DFT results

formula  space group  system  experimental value  method  remark  computed band gap [eV]
HfSi$_5$CGe$_5$  P3m1  -  -  HSE06  -  0.00
Ga$_2$CaSSe$_3$  P1  -  -  HSE06  -  3.51
La2FeRhO6  R-3  -  -  HSEsol  -  2.34
barium nickelate  Pm-3m  -  -  HSE06  -  0.00
Lu3O  P63/mcm  +0.8% biaxial strain in the (10-10) plane  -  HSE06  -  0.00
Pt5PbP  P4/mmm  -  -  HISS  -  0.00
Nb$_2$Ag$_2$MgBaO$_8$  P-3  -  -  N12-SX  -  3.88
RhTa  Pm-3m  -  RhTa (phase not stated): band gap 0 eV (a metal, no gap)  HSE06  -  0.00
Hf2SSe3  P3m1  -1% biaxial strain in the (0001) plane  unstrained Hf2SSe3 (alloy, P-3m1): band gap 1.35 eV (300 K, optical absorption edge)  HSE06  -  1.08
Al$_2$AgCuS$_3$Te  P1  P1 order with 67% unlike pairs  -  SCAN0  -  3.44
BiGaKH  P3m1  -  -  r2SCAN50  doubtful  2.55
TiHfYKO$_6$  F-43m  on the lattice of KLaHfTiO6  -  GW (G0W0@PBE)  -  3.72
AlTlCu$_2$Se$_4$  Fmm2  -  -  TM  -  0.00
Zr2TiSe3Te3  P3m1  at 3 GPa  -  HSE06+D3(BJ)  -  0.00
IrHgF$_6$  R-3  -  -  r2SCAN+D3(BJ)  -  0.31
cubic magnesium germanide  -  -1% biaxial strain in the (111) plane  unstrained Mg2Ge (CaF2 type, Fm-3m): band gap 0.57 eV (indirect, optical)  HSE06  -  0.47